Calculated properties

formula & space group & system & theory & remark & result & measured \\
\hline
TiSi₂GeO₈ & P1̄ & at the lattice parameters of SnSi₂GeO₈ & r²SCAN & - & mean nearest-neighbour distance 1.817 Å; mean bond length between the Ti site and its 6 nearest neighbours 1.966 Å & - \\
Co₂Mn₃SbO₈ & R3̄m & - & PBE+U & - & mean atomic volume 12.1 Å³/atom & - \\
YGa₃Al₂N₆ & P3m1 & - & PET-MAD-S 1.6 (machine-learned potential) & - & E_f -1.05 eV/atom & - \\
Pb5S4Se & I4/mmm & - & LDA & - & mean atomic volume 25.6 Å³/atom & - \\
In₂GaP₂As & P3̄m1 & - & LDA & - & calculated electronic band gap 0.00 eV & - \\
In₄PSb₃ & Cm & - & PET-OMAD-S (machine-learned potential) & - & Debye temperature derived from elastic moduli 196.3 K & - \\
VNb2TaO8 & P2/m & -1.5% biaxial strain in the (100) plane & GGA-PBE & - & mean atomic volume 11.6 Å³/atom & - \\
TiTa₆ & R3̄ & - & PET-OMat-S (machine-learned potential) & without LO-TO splitting & highest Γ-point phonon frequency 167 cm-1 & - \\
PdNiIn₃ & P3m1 & +0.75% uniaxial strain parallel to [0001] & GGA-PBEsol & - & mean atomic volume 18.6 Å³/atom & - \\
Hf₃Ti₂N₅ & I4/mmm & - & LAK & - & E_f -1.82 eV/atom & - \\
CoCu₂ & I4/mmm & - & GGA-PBEsol & - & E_f 0.13 eV/atom & - \\
MoN & P63/mmc & +1.6% biaxial strain in the (0001) plane, other dimensions held & r²SCAN & - & mean density of states in a window of roughly ±0.2 eV centred on EF 0.382 states/eV per atom; energy relative to the unstrained structure 12.91 meV/atom; mean biaxial stress (tension positive) 12.54 GPa & - \\
GaAlSb2 & Cm & - & vdW-DF-cx & - & calculated lowest direct bandgap 0.391 eV & - \\
B20 CoSi & P213 & -1% biaxial strain in the (001) plane & GGA-PBEsol & - & mean atomic volume 10.4 Å³/atom & - \\
Cd2STe & R-3m & - & GGA-PBEsol & - & wavenumber of the lowest-lying optical phonon at the Brillouin zone centre (negative if imaginary) 63.69 cm-1 & - \\
α-ZrSi & Pnma & - & PET-OMAD-S (machine-learned potential) & without LO-TO splitting & highest Γ-point phonon frequency 391 cm-1 & - \\
PdRuNi2Ge2Si2 & Pm & - & r²SCAN & - & mean density of states in a window of roughly ±0.4 eV centred on EF 0.264 states/eV per atom & - \\
HfSnS₂Se₂ & P3m1 & -1.5% uniaxial strain parallel to [112̄0] & r2SCAN+D3(BJ) & - & calculated lowest direct bandgap 1.655 eV & - \\
CdMnSSe & Cm & +2.4% shear deformation between [010] and [001] & HSEsol & - & magnetic moment per atom 0.00 Bohr magnetons per atom & - \\
S2SiO6 & P21/c & on the lattice of Se2SiO6 & LDA & - & harmonic mean of the directional hole effective masses 2.610 m₀ & - \\
tin(IV) sulfide & I4/m & -0.75% uniaxial strain parallel to [001] & LDA & doubtful: the gap is so narrow that the bands may be inverted & harmonic mean of the directional hole effective masses 0.951 m₀ & - \\
β-zirconium nitride chloride & - & - & PET-OMat-S+D3(BJ) (machine-learned potential) & - & mean atomic volume 17.1 Å³/atom & volume = 17.29 Å³/atom (diffraction) \\
WMoS₄ & - & two-dimensional crystal & LDA & - & electron affinity χ 4.13 eV & - \\
Ga₃B₂N₅ & I4̄m2 & - & PET-OMat-S (machine-learned potential) & - & C44 161.0 GPa; VRH Poisson's ratio 0.242; Vickers hardness (empirical model) 21.18 GPa; polycrystalline P-wave velocity 8.701 km/s; polycrystalline transverse sound velocity 5.075 km/s; Debye temperature derived from elastic moduli 800.6 K & - \\